DFT results

BN [F-43m] | MACE-MPA-0 (machine-learned potential) | V/N: 6.0 Å^3/atom [measured: volume 5.91 Å³/atom (diffraction)]
perovskite BaSnO₃, at 5 GPa | DFT-PBE | V/N: 14.1 Å^3/atom [measured: BaSnO3 (Pm-3m) at ambient pressure: volume 13.87 Å³/atom (diffraction)]
hexagonal TaB₂ | DFT-PBEsol | V/N: 9.0 Å^3/atom [measured: volume 8.93 Å³/atom (diffraction)]